First-principles data

Formula	Space group	Theory	Result	expt.
TaPd2Ag	#123	r2SCAN	unscreened free-carrier plasma energy ħω_p 5.97 eV; smallest principal Drude plasma energy ħω_p 5.55 eV; −ε′/ε″ (633 nm) 0.43; fraction of incident sunlight absorbed by an opaque specimen 35 %; luminous transmittance of a 10 nm thick film 29 %; spectral width of the hyperbolic regime 0.00 eV	-
ScSe3	#63	r2SCAN+rVV10	average QTAIM charge of Sc 1.76 e; average QTAIM charge of Se -0.59 e	-
Ba2UPuS6	#14	r2SCAN+rVV10	hole effective mass mh* at 16° from the (100) normal 4.1 m_0; effective mass of holes in the b direction 8.5 m_0; hole band mass in a direction inclined at 16° to [001] 14 m_0	-
ZrIr4Zn2Ga	P4/mmm	r2SCAN	4s-projected electron count per Ga site in the occupied bands 1.2; centroid of the occupied Ga 4s PDOS (EF = 0) -7.98 eV; 4p-projected electron count per Ga site in the occupied bands 2.6; centroid of the occupied Ga 4p PDOS (EF = 0) -4.60 eV	-
K2URuO6	Fm-3m	r2SCAN	average Bader volume of K 16.3 Å^3; average Bader volume of U 14.1 Å^3; average Bader volume of Ru 10.6 Å^3; average Bader volume of O 13.0 Å^3	-
ScHf2ZrAs4	#10	r2SCAN	elastic constant C44 99.3 GPa; elastic constant C55 98.7 GPa; elastic constant C66 71.1 GPa; elastic constant C15 -39.1 GPa; elastic constant C25 39.3 GPa; elastic constant C35 -0.3 GPa	-
spinel cobalt(II) chromite	#227	GW (G0W0@r2SCAN)	calculated band gap 2.69 eV	band gap 2.5 eV (single crystal, 10 K, optical conductivity onset from reflectivity)
BaGeOF4	#57	r2SCAN	nearest-neighbour bond length d(Ge–F) 1.80 Å; nearest-neighbour bond length d(Ge–O) 1.81 Å; nearest-neighbour bond length d(Ba–F) 2.62 Å	-
Sc3MnB7	#63	r2SCAN	average QTAIM charge of Sc 1.59 e; average QTAIM charge of Mn 0.62 e; average QTAIM charge of B -0.77 e	-
C9H13AgBr2N4S	#2	r2SCAN+rVV10 shifted to the HSE06 gap	refractive index n (λ → ∞) 1.77; ε∞ 3.14; optical constant n at 589 nm 1.82; birefringence in the long-wavelength limit 0.176; double refraction for 589 nm light 0.203; Abbe's number 24	-
Fe4NiIr7	#164	r2SCAN	nearest-neighbour bond length d(Ni–Ir) 2.60 Å; nearest-neighbour bond length d(Fe–Ir) 2.61 Å	-
Li5Mn6O12	#1	r2SCAN+U	electron effective mass in a direction tilted 2 degrees from the a axis 2.2 m_0; electron effective mass at 9° from c* 15 m_0	-
Nb4InB2P	#187	r2SCAN	imaginary part of the interband dielectric function at 3 eV 16; imaginary part of the interband dielectric function at 5 eV 13	-
Ba3SrMg	#12	r2SCAN	elastic constant C46 -0.5 GPa	-
K2Li2PuO4	C2/m	r2SCAN shifted to the HSE06 gap	refractive index n (λ → ∞) 1.78; ε∞ 3.18; optical constant n at 589 nm 1.81; birefringence in the long-wavelength limit 0.104; double refraction for 589 nm light 0.118; Abbe's number 39	-
potassium hydrogen disilicate	#12	r2SCAN	average Bader volume of K 20.4 Å^3; average Bader volume of H 1.2 Å^3; average Bader volume of Si 2.8 Å^3; average Bader volume of O 18.5 Å^3	-